Relaxed structures from a DFT study of Pd on Li's site in LiTaO3 (R3c)

They can include metastable forms and reference structures, such as a clean host or a free molecule. Learned potentials proposed many of the starting structures, and made any amorphous part.

A periodic cell (Li37O114PdTa38, charge +2, atomic moments summing to 0.9 μB), relaxed in r2SCAN:
190
Lattice="7.706 10.3812 4.6005 12.8434 -1.483 -4.6005 -5.1374 11.8642 -4.6005" pbc="T T T"
Pd 7.725 10.371 -8.967
O 6.187 10.505 -7.637
O 8.597 11.629 -7.622
O 8.385 8.875 -7.47
Li 5.127 8.874 -6.902
Li 10.306 8.884 -6.874
Li 7.694 13.355 -6.896
Ta 10.297 5.93 -6.173
Ta 2.568 10.365 -6.175
Ta 10.26 14.844 -6.178
Ta 7.719 10.355 -6.088
O 4.239 10.173 -5.251
O 9.263 13.489 -5.255
O 12.205 3.031 -5.241
O 9.275 4.613 -5.223
O 6.789 5.722 -5.233
O 11.93 5.733 -5.221
O 4.498 7.466 -5.232
O 9.634 7.469 -5.235
O 6.716 9.041 -5.215
O 1.568 9.057 -5.222
O 11.836 9.062 -5.231
O -0.927 10.179 -5.233
O 9.367 10.207 -5.213
O 1.936 11.91 -5.23
O 7.045 11.898 -5.245
O 12.2 11.919 -5.238
O 4.131 13.509 -5.23
O 6.785 14.616 -5.237
O 11.915 14.623 -5.232
O 9.629 16.362 -5.226
O 11.853 17.963 -5.229
Li 10.285 2.996 -4.583
Li 2.568 7.411 -4.573
Li 7.714 7.395 -4.558
Li 12.85 7.419 -4.57
Li 0.025 11.843 -4.583
Li 5.125 11.866 -4.563
Li 10.291 11.879 -4.555
Li 7.704 16.313 -4.575
Li 12.83 16.309 -4.581
Ta 10.189 0.08 -3.951
Ta 12.847 4.447 -3.878
Ta 7.721 4.45 -3.895
Ta -0.004 8.895 -3.879
Ta 5.112 8.892 -3.868
Ta 10.292 8.881 -3.866
Ta 2.565 13.338 -3.889
Ta -2.456 13.388 -3.947
Ta 7.71 13.361 -3.879
Ta 12.83 13.362 -3.897
Ta 15.419 17.697 -3.894
Ta 10.278 17.8 -3.878
O 8.635 -0.201 -2.927
O 5.78 1.534 -2.936
O 10.923 1.519 -2.934
O 3.569 3.13 -2.932
O 8.71 3.118 -2.935
O 13.853 3.114 -2.936
O 6.055 4.245 -2.932
O 11.195 4.234 -2.932
O 3.213 5.99 -2.934
O 8.346 5.976 -2.931
O 13.49 5.976 -2.924
O 0.999 7.579 -2.924
O 6.136 7.58 -2.927
O 11.283 7.565 -2.923
O -1.657 8.684 -2.933
O 3.474 8.7 -2.929
O 8.629 8.688 -2.935
O 13.762 8.689 -2.93
O 0.634 10.435 -2.933
O 5.775 10.429 -2.936
O 10.919 10.424 -2.926
O 16.056 10.431 -2.93
O -1.58 12.025 -2.94
O 3.568 12.027 -2.929
O 8.71 12.026 -2.937
O 13.837 12.019 -2.935
O 0.911 13.142 -2.938
O 6.062 13.137 -2.939
O 11.195 13.141 -2.934
O 16.328 13.137 -2.937
O -1.914 14.869 -2.934
O 3.211 14.884 -2.933
O 8.357 14.881 -2.936
O 13.49 14.882 -2.936
O 16.408 16.432 -2.927
O 1.004 16.477 -2.931
O 6.145 16.471 -2.937
O 11.285 16.476 -2.932
O 3.491 17.594 -2.932
O 8.632 17.592 -2.931
O 13.768 17.593 -2.941
O 10.924 19.336 -2.934
Li 7.695 1.485 -2.261
Li -0.001 5.948 -2.277
Li 5.135 5.941 -2.273
Li 10.273 5.926 -2.278
Li 15.406 5.925 -2.278
Li 2.561 10.386 -2.274
Li 7.704 10.38 -2.272
Li 12.833 10.372 -2.271
Li 0.013 14.836 -2.262
Li 5.142 14.826 -2.279
Li 10.278 14.83 -2.278
Li 15.406 14.807 -2.259
Li 7.723 19.273 -2.278
Ta 0.025 3.018 -1.634
Ta 5.161 2.998 -1.624
Ta 10.275 2.959 -1.588
Ta 2.564 7.412 -1.578
Ta 7.704 7.417 -1.584
Ta 12.854 7.409 -1.577
Ta 17.929 7.427 -1.63
Ta -0.004 11.866 -1.587
Ta 5.138 11.865 -1.586
Ta 10.273 11.864 -1.586
Ta 15.363 11.872 -1.622
Ta 2.576 16.295 -1.609
Ta 7.706 16.319 -1.585
Ta 12.846 16.315 -1.586
Ta 5.163 20.694 -1.64
O 1.862 0.028 -0.655
O 4.136 1.613 -0.658
O 19.502 10.598 -0.689
O 1.681 20.606 -0.654
O 1.65 2.752 -0.641
O 6.776 2.755 -0.633
O 4.49 4.488 -0.627
O 9.624 4.492 -0.632
O 1.564 6.094 -0.626
O 6.696 6.093 -0.63
O 11.841 6.087 -0.631
O 4.213 7.209 -0.625
O 9.355 7.202 -0.632
O 14.502 7.202 -0.631
O 7.066 8.948 -0.633
O 12.204 8.94 -0.622
O 1.924 8.952 -0.63
O 17.33 8.956 -0.642
O 4.13 10.547 -0.627
O 9.27 10.544 -0.631
O 14.412 10.541 -0.628
O 1.644 11.666 -0.63
O 6.785 11.654 -0.635
O 11.921 11.65 -0.629
O 17.049 11.685 -0.631
O 4.498 13.404 -0.639
O 9.636 13.4 -0.631
O 14.765 13.397 -0.637
O 1.566 15 -0.631
O 6.702 15 -0.635
O 11.848 14.99 -0.631
O 4.214 16.119 -0.634
O 9.36 16.11 -0.64
O 1.914 17.861 -0.642
O 7.068 17.854 -0.635
O 4.135 19.435 -0.625
Li 7.694 4.448 0.018
Li 2.564 4.464 0.021
Li 5.141 8.902 0.006
Li 10.272 8.898 0
Li 15.399 8.888 0.028
Li 7.704 13.349 -0.001
Li 12.841 13.339 0.014
Li 2.574 13.355 0.012
Li 5.159 17.786 0.028
Ta 5.136 5.933 0.713
Ta 10.265 5.902 0.691
Ta 2.552 10.399 0.699
Ta 7.708 10.383 0.709
Ta 12.844 10.379 0.714
Ta 5.132 14.84 0.706
Ta 10.291 14.842 0.696
O 3.487 5.716 1.672
O 5.778 7.467 1.679
O 10.928 7.451 1.667
O 3.565 9.06 1.671
O 8.714 9.051 1.659
O 13.856 9.063 1.676
O 6.056 10.176 1.662
O 11.194 10.17 1.682
O 8.35 11.922 1.658
O 6.149 13.523 1.653
O 8.627 14.648 1.655
O 5.781 16.367 1.673
Li 7.704 7.431 2.295
Li 5.158 11.873 2.271
Li 10.257 11.865 2.257

A periodic cell (Li37O114PdTa38, charge -1), relaxed in r2SCAN with forces of up to 0.10 eV/Å left:
190
Lattice="7.706 10.3812 4.6005 12.8434 -1.483 -4.6005 -5.1374 11.8642 -4.6005" pbc="T T T"
O 6.11 10.533 -7.46
O 8.392 8.895 -7.42
O 8.66 11.703 -7.43
Li 5.135 8.882 -6.857
Li 10.298 8.895 -6.823
Li 7.701 13.363 -6.837
Ta 10.265 5.927 -6.18
Ta 2.568 10.384 -6.182
Ta 7.712 10.38 -6.193
Ta 10.278 14.838 -6.169
O 11.778 17.945 -5.255
O 12.203 3.031 -5.236
O 9.276 4.589 -5.223
O 6.794 5.725 -5.225
O 11.917 5.724 -5.222
O 4.495 7.462 -5.225
O 9.636 7.451 -5.203
O 1.562 9.061 -5.229
O 6.703 9.063 -5.2
O 11.837 9.06 -5.218
O -0.95 10.124 -5.232
O 4.207 10.172 -5.214
O 9.353 10.173 -5.191
O 1.914 11.915 -5.229
O 7.063 11.904 -5.195
O 12.187 11.914 -5.22
O 4.145 13.485 -5.223
O 9.277 13.514 -5.21
O 6.785 14.61 -5.222
O 11.923 14.64 -5.209
O 9.605 16.36 -5.218
Li 10.276 2.944 -4.565
Li 2.561 7.42 -4.567
Li 7.706 7.417 -4.563
Li 12.83 7.411 -4.567
Li -0.046 11.857 -4.582
Li 5.141 11.851 -4.553
Li 10.269 11.863 -4.553
Li 7.696 16.299 -4.557
Li 12.858 16.335 -4.568
Ta 10.292 -0.027 -3.865
Ta 12.841 4.449 -3.883
Ta 7.714 4.451 -3.88
Ta -0.024 8.913 -3.9
Ta 5.146 8.895 -3.88
Ta 10.268 8.904 -3.871
Ta 2.573 13.336 -3.877
Ta 7.702 13.332 -3.875
Ta 12.836 13.342 -3.875
Ta 10.263 17.796 -3.879
Ta 15.453 17.821 -3.873
Ta -2.582 13.387 -3.84
O 8.617 -0.21 -2.929
O 5.77 1.529 -2.918
O 10.923 1.519 -2.919
O 3.58 3.128 -2.915
O 8.711 3.118 -2.923
O 13.846 3.128 -2.92
O 11.197 4.233 -2.921
O 6.068 4.26 -2.936
O 3.216 5.987 -2.932
O 8.357 5.979 -2.932
O 13.485 5.981 -2.926
O 1.001 7.582 -2.933
O 6.141 7.567 -2.919
O 11.273 7.568 -2.921
O -1.652 8.684 -2.909
O 3.49 8.695 -2.927
O 8.626 8.692 -2.912
O 13.749 8.693 -2.928
O 0.63 10.437 -2.926
O 5.784 10.424 -2.913
O 10.923 10.426 -2.905
O 16.049 10.42 -2.92
O -1.575 12.039 -2.895
O 3.575 12.015 -2.923
O 8.709 12.017 -2.913
O 13.835 12.017 -2.925
O 0.93 13.142 -2.911
O 6.061 13.134 -2.903
O 11.19 13.14 -2.922
O 16.331 13.126 -2.922
O -1.889 14.916 -2.911
O 3.224 14.856 -2.928
O 8.354 14.87 -2.925
O 13.486 14.867 -2.915
O 16.41 16.448 -2.912
O 1.001 16.474 -2.924
O 6.14 16.45 -2.929
O 11.28 16.479 -2.925
O 3.484 17.563 -2.932
O 8.616 17.589 -2.919
O 13.786 17.578 -2.912
O 10.918 19.326 -2.925
Li 7.707 1.477 -2.275
Li 5.133 5.937 -2.269
Li 10.269 5.924 -2.262
Li 15.382 5.914 -2.259
Li -0.004 5.952 -2.273
Li 2.562 10.38 -2.277
Li 12.838 10.378 -2.256
Li 0.01 14.833 -2.264
Li 5.136 14.816 -2.262
Li 10.277 14.828 -2.264
Li 15.411 14.82 -2.272
Li 7.692 19.282 -2.251
Li 7.705 10.375 -2.22
Ta 0.019 2.993 -1.595
Ta 5.17 2.977 -1.567
Ta 10.272 2.951 -1.578
Ta 2.555 7.426 -1.594
Ta 7.707 7.414 -1.571
Ta 12.831 7.409 -1.579
Ta 17.91 7.41 -1.626
Ta 5.147 11.848 -1.564
Ta -0.012 11.87 -1.585
Ta 10.269 11.86 -1.566
Ta 15.402 11.861 -1.568
Ta 2.564 16.29 -1.572
Ta 7.71 16.297 -1.578
Ta 12.857 16.319 -1.587
Ta 5.064 20.728 -1.606
O 2.259 0.175 -0.692
O 19.455 10.64 -0.656
O 1.526 20.311 -0.66
O 1.641 2.783 -0.593
O 6.833 2.776 -0.636
O 4.493 4.53 -0.65
O 9.633 4.478 -0.624
O 1.566 6.099 -0.621
O 6.71 6.087 -0.619
O 11.841 6.077 -0.624
O 4.208 7.214 -0.64
O 9.367 7.177 -0.645
O 14.472 7.219 -0.612
O 7.074 8.943 -0.625
O 12.188 8.946 -0.637
O 17.34 8.933 -0.615
O 1.905 8.955 -0.635
O 4.118 10.531 -0.626
O 14.393 10.53 -0.631
O 9.258 10.56 -0.607
O 6.777 11.624 -0.598
O 1.642 11.663 -0.619
O 11.924 11.665 -0.618
O 17.02 11.653 -0.599
O 4.489 13.377 -0.613
O 9.632 13.402 -0.621
O 14.757 13.397 -0.626
O 1.555 14.959 -0.63
O 6.705 14.97 -0.627
O 11.846 14.992 -0.622
O 4.23 16.077 -0.636
O 9.362 16.103 -0.631
O 1.945 17.771 -0.583
O 7.062 17.812 -0.606
O 4.164 19.343 -0.614
O 4.22 1.732 -0.53
Li 2.578 4.47 0.038
Li 7.72 4.45 0.046
Li 5.143 8.896 0.001
Li 10.26 8.889 0.013
Li 15.403 8.905 0.044
Li 2.566 13.342 0.042
Li 7.708 13.322 0.03
Li 12.845 13.35 0.041
Li 5.145 17.749 0.045
Ta 5.121 5.924 0.705
Ta 10.277 5.919 0.725
Ta 2.543 10.389 0.708
Ta 12.831 10.373 0.721
Ta 5.136 14.822 0.718
Ta 10.291 14.831 0.719
Ta 7.711 10.355 0.791
O 8.753 8.898 1.508
O 5.759 7.474 1.628
O 11.181 10.132 1.632
O 5.985 10.167 1.608
O 8.385 11.947 1.639
O 3.48 5.735 1.677
O 10.935 7.43 1.686
O 3.517 9.031 1.67
O 13.841 9.055 1.677
O 6.156 13.506 1.659
O 8.632 14.648 1.682
O 5.778 16.354 1.673
Li 7.652 7.332 2.297
Li 5.127 11.893 2.339
Li 10.336 11.856 2.328
Pd 7.906 10.178 3.768

A periodic cell (Li15O48PdTa16, charge +3), relaxed in HSE06 with forces of up to 0.23 eV/Å left:
80
Lattice="5.1374 -8.8982 0 -5.1374 -8.8982 0 -5.1374 -2.9661 -9.201" pbc="T T T"
Li -7.652 -16.261 -9.164
Li -2.641 -16.297 -9.166
Li -5.11 -11.937 -9.17
Pd 0.002 -11.865 -8.86
Ta -5.139 -14.831 -8.457
Ta -7.571 -10.353 -8.514
Ta -2.662 -10.281 -8.511
Ta -5.18 -6.067 -8.516
O -4.261 -19.533 -7.592
O -1.501 -11.722 -7.588
O -4.508 -4.335 -7.592
O -4.117 -16.131 -7.506
O -6.776 -15.06 -7.51
O -1.637 -15.054 -7.504
O -4.519 -13.288 -7.514
O -6.693 -11.684 -7.498
O -4.181 -10.598 -7.488
O -7.088 -8.872 -7.492
O -1.942 -8.846 -7.509
O -4.141 -7.222 -7.488
Li -5.154 -17.755 -6.916
Li -7.661 -13.354 -6.916
Li -2.597 -13.385 -6.918
Li -5.137 -8.9 -6.753
Ta -2.588 -16.322 -6.145
Ta -5.121 -11.883 -6.143
Ta -2.564 -7.396 -6.144
Ta 0 -11.868 -6.012
O -3.611 -17.635 -5.215
O -3.197 -14.786 -5.187
O -6.139 -13.171 -5.18
O -0.968 -13.213 -5.168
O -3.471 -12.105 -5.211
O -5.739 -10.336 -5.218
O -0.678 -10.348 -5.175
O -3.583 -8.7 -5.212
O -6.084 -7.648 -5.211
O -0.936 -7.63 -5.18
O -3.188 -5.846 -5.219
O -3.485 -3.132 -5.17
Li -5.137 -14.831 -4.657
Li -2.638 -10.372 -4.574
Li -7.658 -10.328 -4.576
Li -5.109 -5.999 -4.575
Ta -2.576 -13.389 -3.856
Ta -5.14 -8.9 -3.865
Ta -0.03 -8.878 -3.857
Ta -2.537 -4.436 -3.854
O -1.648 -18.028 -2.931
O -1.577 -14.663 -2.859
O -4.219 -13.559 -2.893
O 0.95 -13.56 -2.889
O -1.945 -11.834 -2.895
O -4.112 -10.205 -2.926
O 0.995 -10.192 -2.887
O -1.637 -9.099 -2.863
O -4.516 -7.35 -2.933
O 0.641 -7.361 -2.895
O -1.56 -5.77 -2.89
O -1.924 -2.925 -2.868
Li -2.536 -16.352 -2.333
Li -5.123 -11.819 -2.34
Li -2.618 -7.425 -2.339
Li -0.001 -11.866 -2.231
Ta 0.056 -14.795 -1.599
Ta -2.561 -10.455 -1.604
Ta 2.507 -10.355 -1.601
Ta 0.001 -5.937 -1.646
O -0.915 -16.232 -0.578
O -0.606 -13.316 -0.602
O -3.605 -11.7 -0.616
O 1.568 -11.663 -0.596
O -0.956 -10.606 -0.597
O -3.324 -8.883 -0.581
O 1.951 -8.817 -0.623
O -0.986 -7.274 -0.614
O -3.474 -6.169 -0.618
O 1.651 -6.118 -0.611
O -0.664 -4.406 -0.617
O -0.896 -1.577 -0.577

A periodic cell (Li15O48PdTa16, charge +2, net moment 1 μB), relaxed in HSE06 with forces of up to 0.14 eV/Å left:
80
Lattice="5.1374 -8.8982 0 -5.1374 -8.8982 0 -5.1374 -2.9661 -9.201" pbc="T T T"
Li -7.659 -16.279 -9.165
Li -2.605 -16.288 -9.167
Li -5.119 -11.914 -9.172
Pd 0.025 -11.876 -8.921
Ta -5.139 -14.834 -8.462
Ta -7.602 -10.352 -8.512
Ta -2.642 -10.297 -8.515
Ta -5.136 -6.024 -8.459
O -4.244 -19.536 -7.59
O -1.494 -11.726 -7.608
O -4.122 -16.137 -7.507
O -6.775 -15.068 -7.509
O -1.636 -15.059 -7.505
O -4.518 -13.293 -7.512
O -6.703 -11.682 -7.504
O -4.191 -10.6 -7.497
O -7.078 -8.868 -7.498
O -1.932 -8.863 -7.496
O -4.137 -7.277 -7.493
O -4.479 -4.466 -7.436
Li -5.142 -17.784 -6.902
Li -7.67 -13.373 -6.891
Li -2.584 -13.369 -6.93
Li -5.136 -8.911 -6.773
Ta -2.581 -16.317 -6.152
Ta -5.134 -11.877 -6.156
Ta 0.01 -11.886 -6.052
Ta -2.561 -7.412 -6.146
O -3.593 -17.634 -5.215
O -3.21 -14.784 -5.199
O -6.144 -13.173 -5.192
O -1 -13.19 -5.182
O -3.485 -12.086 -5.217
O -5.748 -10.333 -5.216
O -0.649 -10.349 -5.196
O -3.576 -8.714 -5.2
O -6.082 -7.64 -5.207
O -0.929 -7.635 -5.185
O -3.183 -5.873 -5.207
O -3.486 -3.138 -5.17
Li -5.145 -14.835 -4.635
Li -2.605 -10.376 -4.585
Li -7.67 -10.342 -4.567
Li -5.123 -5.969 -4.58
Ta -2.595 -13.373 -3.871
Ta -5.137 -8.899 -3.857
Ta -0.01 -8.88 -3.857
Ta -2.551 -4.44 -3.858
O -1.643 -18.019 -2.919
O -1.57 -14.637 -2.906
O -4.227 -13.552 -2.895
O 0.936 -13.544 -2.914
O -1.945 -11.826 -2.903
O -4.121 -10.208 -2.912
O 1.005 -10.2 -2.892
O -1.63 -9.111 -2.88
O -4.516 -7.353 -2.921
O 0.639 -7.363 -2.896
O -1.572 -5.768 -2.888
O -1.927 -2.925 -2.879
Li -2.531 -16.32 -2.31
Li -5.144 -11.821 -2.279
Li -2.606 -7.431 -2.321
Li 0.007 -11.864 -2.249
Ta 0.029 -14.795 -1.596
Ta -2.554 -10.449 -1.602
Ta 2.531 -10.36 -1.589
Ta -0.015 -5.917 -1.62
O -1.043 -16.087 -0.646
O -0.609 -13.277 -0.623
O -3.582 -11.697 -0.593
O 1.574 -11.666 -0.594
O -0.947 -10.592 -0.598
O -3.284 -8.874 -0.61
O 1.945 -8.833 -0.616
O -1 -7.267 -0.619
O -3.496 -6.157 -0.607
O 1.615 -6.115 -0.591
O -0.648 -4.403 -0.605
O -0.891 -1.632 -0.602

A periodic cell (Li15O48PdTa16, charge +1, net moment 2 μB), relaxed in HSE06 with forces of up to 0.13 eV/Å left:
80
Lattice="5.1374 -8.8982 0 -5.1374 -8.8982 0 -5.1374 -2.9661 -9.201" pbc="T T T"
Li -7.675 -16.301 -9.181
Li -2.581 -16.291 -9.175
Li -5.135 -11.895 -9.182
Pd 0.005 -11.862 -9.036
Ta -5.138 -14.833 -8.48
Ta -7.646 -10.347 -8.487
Ta -2.63 -10.346 -8.486
Ta -5.137 -6.005 -8.487
O -4.186 -19.47 -7.503
O -4.119 -16.13 -7.517
O -6.774 -15.061 -7.524
O -1.629 -15.041 -7.516
O -4.518 -13.291 -7.527
O -6.708 -11.683 -7.508
O -1.589 -11.686 -7.502
O -4.226 -10.583 -7.515
O -1.933 -8.861 -7.516
O -7.05 -8.838 -7.518
O -4.131 -7.266 -7.511
O -4.491 -4.428 -7.507
Li -5.134 -17.777 -6.885
Li -7.683 -13.364 -6.888
Li -2.587 -13.355 -6.9
Li -5.136 -8.898 -6.819
Ta -2.566 -16.312 -6.173
Ta -5.141 -11.87 -6.173
Ta -2.562 -7.422 -6.171
Ta 0.001 -11.867 -6.11
O -3.573 -17.622 -5.224
O -3.198 -14.775 -5.222
O -6.147 -13.181 -5.219
O -0.994 -13.179 -5.204
O -3.5 -12.08 -5.223
O -5.758 -10.334 -5.219
O -0.635 -10.337 -5.21
O -3.573 -8.72 -5.214
O -6.072 -7.632 -5.212
O -0.921 -7.63 -5.216
O -3.192 -5.884 -5.23
O -3.499 -3.17 -5.201
Li -5.136 -14.831 -4.616
Li -7.688 -10.367 -4.593
Li -2.579 -10.376 -4.593
Li -5.132 -5.947 -4.596
Ta -2.584 -13.358 -3.883
Ta -5.138 -8.9 -3.869
Ta -0.001 -8.884 -3.881
Ta -2.555 -4.456 -3.881
O -1.637 -18.019 -2.92
O -1.564 -14.64 -2.924
O -4.214 -13.552 -2.912
O 0.933 -13.555 -2.928
O -1.929 -11.819 -2.932
O -4.126 -10.202 -2.912
O 1 -10.211 -2.923
O -1.623 -9.116 -2.927
O -4.51 -7.365 -2.92
O 0.648 -7.367 -2.913
O -1.567 -5.77 -2.909
O -1.943 -2.929 -2.929
Li -2.528 -16.311 -2.283
Li -0.003 -11.871 -2.277
Li -2.579 -7.444 -2.297
Li -0.019 -2.938 -2.279
Ta 0.025 -14.795 -1.609
Ta -2.545 -10.424 -1.61
Ta 2.525 -10.385 -1.609
Ta 0.002 -5.936 -1.602
O -1.059 -16.089 -0.669
O -3.124 -8.831 -0.668
O -0.946 -1.768 -0.664
O -0.621 -13.289 -0.631
O -3.57 -11.684 -0.608
O 1.557 -11.692 -0.622
O -0.925 -10.604 -0.623
O 1.949 -8.857 -0.613
O -0.984 -7.238 -0.606
O -3.508 -6.148 -0.606
O 1.626 -6.13 -0.603
O -0.633 -4.419 -0.611

A periodic cell (Li15O48PdTa16, net moment 1 μB), relaxed in HSE06 with forces of up to 0.14 eV/Å left:
80
Lattice="5.1374 -8.8982 0 -5.1374 -8.8982 0 -5.1374 -2.9661 -9.201" pbc="T T T"
Li -5.17 -11.871 -9.176
Pd -10.183 -11.843 -9.182
Li -7.689 -7.411 -9.182
Li -2.559 -7.416 -9.187
Ta -5.138 -14.835 -8.493
Ta -7.741 -10.368 -8.458
Ta -2.604 -10.374 -8.498
Ta -5.13 -5.955 -8.485
O -4.119 -16.127 -7.516
O -6.772 -15.066 -7.529
O -1.611 -15.024 -7.499
O -4.516 -13.3 -7.533
O -6.717 -11.687 -7.515
O -1.562 -11.676 -7.512
O -4.216 -10.599 -7.526
O -1.932 -8.873 -7.523
O -7.042 -8.82 -7.541
O -4.125 -7.265 -7.524
O -4.454 -4.421 -7.503
O -4.094 -19.348 -7.272
Li -2.567 -13.348 -6.875
Li -5.14 -8.905 -6.885
Li -2.545 -4.474 -6.875
Li -0.01 -8.84 -6.839
Ta -2.551 -16.329 -6.196
Ta -5.15 -11.869 -6.19
Ta 0.01 -11.843 -6.166
Ta -2.574 -7.437 -6.191
O -3.559 -17.595 -5.198
O -3.186 -14.775 -5.236
O -6.144 -13.194 -5.235
O -1.006 -13.154 -5.227
O -3.511 -12.075 -5.229
O -5.769 -10.342 -5.227
O -0.649 -10.349 -5.19
O -3.572 -8.737 -5.221
O -6.062 -7.633 -5.214
O -0.918 -7.645 -5.241
O -3.193 -5.909 -5.229
O -3.511 -3.214 -5.198
Li -5.122 -14.845 -4.597
Li -0.007 -14.819 -4.61
Li -2.57 -10.386 -4.599
Li -2.575 -1.504 -4.624
Ta -2.588 -13.364 -3.907
Ta -5.141 -8.901 -3.876
Ta -0.003 -8.896 -3.889
Ta -2.557 -4.471 -3.894
O -1.551 -14.641 -2.951
O -1.95 -2.935 -2.962
O -1.635 -18.028 -2.918
O -4.203 -13.559 -2.926
O 0.935 -13.567 -2.932
O -1.927 -11.817 -2.937
O -4.131 -10.212 -2.919
O 0.992 -10.228 -2.939
O -1.631 -9.114 -2.941
O -4.502 -7.379 -2.919
O 0.642 -7.378 -2.917
O -1.565 -5.779 -2.907
Li -2.544 -16.303 -2.294
Li 0.002 -11.876 -2.296
Li -2.557 -7.45 -2.266
Li -0.034 -2.968 -2.273
Ta 0.014 -14.8 -1.613
Ta -2.542 -10.427 -1.628
Ta 2.526 -10.405 -1.614
Ta -0.007 -5.956 -1.576
O -1.087 -16.062 -0.698
O -3.024 -8.788 -0.698
O -1.022 -1.915 -0.679
O -0.64 -13.297 -0.635
O -3.563 -11.678 -0.615
O 1.525 -11.718 -0.647
O -0.928 -10.607 -0.628
O 1.947 -8.88 -0.612
O -0.974 -7.214 -0.571
O -3.519 -6.138 -0.588
O 1.641 -6.147 -0.612
O -0.599 -4.441 -0.591

A periodic cell (Li15O48PdTa16, charge -1), relaxed in HSE06 with forces of up to 0.14 eV/Å left:
80
Lattice="5.1374 -8.8982 0 -5.1374 -8.8982 0 -5.1374 -2.9661 -9.201" pbc="T T T"
Li -2.564 -7.477 -9.157
Li -2.526 -16.248 -9.149
Li -5.182 -11.855 -9.15
Ta -5.173 -14.817 -8.473
Ta -2.548 -10.408 -8.454
Ta -5.08 -5.834 -8.497
Ta -7.72 -10.342 -8.439
O -4.127 -16.104 -7.504
O -6.778 -15.038 -7.476
O -1.589 -15.045 -7.49
O -4.521 -13.288 -7.515
O -6.72 -11.677 -7.482
O -4.197 -10.597 -7.496
O -1.935 -8.864 -7.495
O -7.049 -8.821 -7.494
O -4.123 -7.24 -7.501
O -4.158 -19.449 -7.39
O -1.583 -11.702 -7.448
O -4.436 -4.494 -7.3
Li -2.571 -13.356 -6.854
Li -5.133 -8.881 -6.92
Li 0.004 -8.869 -6.836
Li -2.523 -4.443 -6.775
Ta -2.55 -16.286 -6.184
Ta -5.14 -11.852 -6.17
Ta 0.013 -11.861 -6.165
Ta -2.619 -7.419 -6.191
O -3.578 -17.59 -5.208
O -3.191 -14.763 -5.217
O -6.153 -13.165 -5.199
O -1.012 -13.148 -5.165
O -3.517 -12.077 -5.201
O -5.785 -10.324 -5.22
O -0.632 -10.329 -5.209
O -3.594 -8.718 -5.201
O -6.076 -7.621 -5.174
O -0.948 -7.622 -5.207
O -3.188 -5.9 -5.171
O -3.51 -3.171 -5.145
Li -2.588 -19.26 -4.618
Li -0.008 -14.813 -4.577
Li -2.564 -10.372 -4.535
Li 0.009 -5.916 -4.534
Ta -2.567 -13.34 -3.864
Ta -5.156 -8.903 -3.862
Ta -0.042 -8.867 -3.903
Ta -2.577 -4.457 -3.849
O -4.131 -10.285 -3.011
O -1.66 -9.162 -2.963
O -1.669 -18.022 -2.926
O -1.565 -14.648 -2.898
O -4.215 -13.571 -2.929
O 0.923 -13.561 -2.889
O -1.953 -11.817 -2.891
O 0.961 -10.215 -2.919
O -4.503 -7.376 -2.9
O 0.608 -7.377 -2.895
O -1.575 -5.76 -2.868
O -1.948 -2.922 -2.905
Li -0.057 -11.861 -2.262
Li -2.55 -7.445 -2.342
Li -0.042 -3.034 -2.318
Li 2.547 -7.387 -2.25
Ta 0.001 -14.819 -1.553
Ta -2.647 -10.404 -1.568
Ta 2.459 -10.38 -1.624
Ta 0.017 -5.917 -1.522
O -2.868 -8.662 -0.737
O -1.05 -16.085 -0.607
O -0.651 -13.308 -0.59
O -3.515 -11.841 -0.606
O 1.488 -11.69 -0.639
O -0.994 -10.61 -0.582
O 1.928 -8.854 -0.604
O 1.669 -6.152 -0.601
O -0.602 -4.399 -0.593
O -1.101 -1.864 -0.578
Pd -4.833 -9.231 -0.537
O -0.908 -7.162 -0.479
O -3.521 -6.098 -0.547

A periodic cell (Li15O48PdTa16, charge +3), relaxed in DD-RSH-CAM with forces of up to 0.21 eV/Å left:
80
Lattice="5.1374 -8.8982 0 -5.1374 -8.8982 0 -5.1374 -2.9661 -9.201" pbc="T T T"
Li -7.649 -16.259 -9.173
Li -2.644 -16.295 -9.175
Li -5.11 -11.942 -9.179
Pd 0.002 -11.864 -8.845
Ta -5.139 -14.831 -8.462
Ta -7.574 -10.351 -8.521
Ta -2.662 -10.284 -8.518
Ta -5.177 -6.065 -8.523
O -4.262 -19.554 -7.595
O -1.482 -11.712 -7.592
O -4.525 -4.324 -7.595
O -4.11 -16.112 -7.505
O -6.764 -15.075 -7.508
O -1.623 -15.067 -7.505
O -4.538 -13.292 -7.512
O -6.69 -11.666 -7.5
O -4.163 -10.616 -7.486
O -7.113 -8.878 -7.49
O -1.959 -8.851 -7.51
O -4.134 -7.197 -7.487
Li -5.157 -17.749 -6.926
Li -7.655 -13.355 -6.926
Li -2.6 -13.391 -6.929
Li -5.137 -8.9 -6.758
Ta -2.588 -16.322 -6.147
Ta -5.12 -11.882 -6.146
Ta -2.564 -7.395 -6.146
Ta 0 -11.868 -5.996
O -3.618 -17.615 -5.21
O -3.18 -14.79 -5.184
O -6.145 -13.153 -5.177
O -0.974 -13.197 -5.163
O -3.484 -12.12 -5.207
O -0.661 -10.35 -5.17
O -5.722 -10.337 -5.218
O -3.591 -8.685 -5.213
O -6.094 -7.663 -5.212
O -0.948 -7.644 -5.177
O -3.168 -5.85 -5.214
O -3.496 -3.146 -5.165
Li -5.137 -14.831 -4.67
Li -2.642 -10.373 -4.581
Li -7.657 -10.324 -4.583
Li -5.107 -6.002 -4.582
Ta -2.575 -13.39 -3.854
Ta -5.139 -8.9 -3.868
Ta -0.031 -8.878 -3.854
Ta -2.536 -4.435 -3.852
O -1.636 -18.04 -2.93
O -1.569 -14.65 -2.855
O -4.207 -13.575 -2.888
O 0.962 -13.578 -2.884
O -1.966 -11.836 -2.889
O -4.108 -10.19 -2.925
O 1.004 -10.173 -2.882
O -1.629 -9.112 -2.858
O -4.532 -7.355 -2.932
O 0.621 -7.364 -2.889
O -1.552 -5.751 -2.885
O -1.938 -2.926 -2.862
Li -5.122 -11.819 -2.354
Li -2.619 -7.425 -2.352
Li -2.536 -16.354 -2.347
Li -0.001 -11.867 -2.237
Ta 0.058 -14.804 -1.6
Ta -2.571 -10.451 -1.604
Ta 2.515 -10.349 -1.602
Ta 0.001 -5.937 -1.649
O -0.907 -16.234 -0.565
O -0.587 -13.323 -0.6
O -3.612 -11.686 -0.616
O 1.565 -11.642 -0.594
O -0.972 -10.62 -0.595
O -3.331 -8.889 -0.566
O 1.967 -8.82 -0.622
O -0.995 -7.257 -0.61
O -3.483 -6.182 -0.617
O 1.641 -6.134 -0.607
O -0.645 -4.407 -0.612
O -0.898 -1.568 -0.563
